cubic SrTiO3 / r2SCAN / CBM effective mass 0.69 m_0; vs expt.: electron mass = 1.5 mₑ (a cyclotron mass, at a low temperature, by quantum oscillations, on electron-doped single crystals)
orthorhombic MgSe2 (Pnnm, No. 58) / HSE06 / computed bandgap energy 2.02 eV
tetragonal Ba2OTe (P4/nmm, No. 129) / r²SCAN, of the electrons alone, at long wavelengths / index of refraction (n) 2.200 / Δn 0.074
SrMg2Pt2 (I4/mmm) / r2SCAN / ⟨σ_abs⟩/V over the 700–1350 nm band for a small sphere in H₂O 8.0 μm² per μm³ / ⟨σ_abs⟩/V over the 400–700 nm band for a small sphere in H₂O 19.8 μm² per μm³
rhombohedral LaGaO3 (R-3c, No. 167) / r2SCAN / high-frequency dielectric constant ε∞ (r2SCAN) 4.63
tetragonal Ti2Pd2In (P4/mbm, No. 127) / r2SCAN / current spin polarisation (positive for majority spin) 0.0 % / lowest plasma frequency ωp along any direction 2.56 eV / max. eigenvalue of the ωp tensor 5.12 eV / resistivity–MFP product 13.8 10⁻¹⁶ Ω m² / minimum ρλ over the transport axes 8.1 10⁻¹⁶ Ω m² / resistivity × electron MFP, worst axis 21.4 10⁻¹⁶ Ω m²
monoclinic La6Ge3I5 (C2/m, No. 12) / r²SCAN+rVV10 / current spin polarisation (positive for majority spin) 0.0 % / vF (rms) 4.14 10⁵ m/s / lowest plasma frequency ωp along any direction 0.69 eV / resistivity–MFP product 74.2 10⁻¹⁶ Ω m² / minimum ρλ over the transport axes 43.6 10⁻¹⁶ Ω m² / resistivity × electron MFP, worst axis 415.2 10⁻¹⁶ Ω m²
rhombohedral LiZnO (R-3m, No. 166) / rev-vdW-DF2 / theoretical density 3.66 g/cc / signed distance to the hull of all other phases (positive above) 181 meV/atom
monoclinic C2ON2 (Cm, No. 8) / r²SCAN+rVV10 / volume 11.1 Å3/atom
tetragonal GdCo2B2 (I4/mmm, No. 139) / r2SCAN / theoretical density 8.21 g/cc / signed distance to the hull of all other phases (positive above) -65 meV/atom / cohesive energy 5.66 eV atom⁻¹ / DOS(EF) 0.33 per eV per atom
MoRuP (Pnma) / r2SCAN / maximum local magnetic moment 0.49 Bohr magnetons / saturation magnetization 0.00 T / spin polarization ratio at the Fermi energy (absolute value) 0.0 % / FM stabilisation energy against the most favourable competing order -8 meV per magnetic atom
triclinic KHCO3 (P1, No. 1) / r2SCAN / static dielectric constant κ 4.9
Cs2SrTa2O7 (C2/c) / r2SCAN / computed bandgap energy 4.75 eV
rhombohedral HgIn (R-3m, No. 166) / r²SCAN+rVV10 / current spin polarisation (positive for majority spin) 0.0 % / vF (rms) 14.29 10⁵ m/s / lowest plasma frequency ωp along any direction 9.13 eV / resistivity–MFP product 8.4 10⁻¹⁶ Ω m² / minimum ρλ over the transport axes 7.8 10⁻¹⁶ Ω m² / resistivity × electron MFP, worst axis 8.7 10⁻¹⁶ Ω m²
hexagonal Sc2ZrN (P63/mmc, No. 194) / r2SCAN / volume 17.8 Å3/atom
tetragonal HgI4 (P-4m2, No. 115) / r²SCAN+rVV10, from the optical spectrum / Drude plasma frequency 4.55 eV
monoclinic AgMoO2(AsO4) (P21/c, No. 14) / r²SCAN with independent particles and HSE06's gap / IPA optical dielectric constant 4.39 / Abbe number 15.7 / spread in the absorption edge across light polarizations 0.02 eV / maximum theoretical power conversion efficiency (PCE) of a solar absorber layer 500 nm thick 3.0 % / optical absorption coefficient α at 589 nm 0.00 per μm
tetragonal AuGa5 (I4/mcm, No. 140), wavelength: 633, thickness: 10 / PBEsol / minimum plasma energy over polarizations 4.99 eV / 633 nm reflectivity 79 % / localized surface plasmon resonance quality factor −ε1/ε2 at 633 nm 0.84 / L* value 92 / CIELAB red–green component -1 / CIELAB yellow-blue coordinate b* 0.00
triclinic In(NO3)2F (P-1, No. 2) / r²SCAN+rVV10 / formation energy per atom -0.87 eV atom⁻¹
tetragonal HfMoSi (P4/nmm, No. 129) / r2SCAN / volume 16.7 Å3/atom
rhombohedral Na3YF6 (R3, No. 146) / LDA, at 0 K, by one route / Ps 29.9 μC cm⁻²
tetragonal Li2TiP2 (I-42d, No. 122) / r²SCAN+rVV10 / magnetization M 0.00 Bohr magnetons per atom
tetragonal Tl2BrF (I-4m2, No. 119) / rev-vdW-DF2 / magnetization M 0.00 Bohr magnetons per atom
orthorhombic Cd(HCO2)2 (Pnnm, No. 58) / r2SCAN / formation energy per atom -1.00 eV atom⁻¹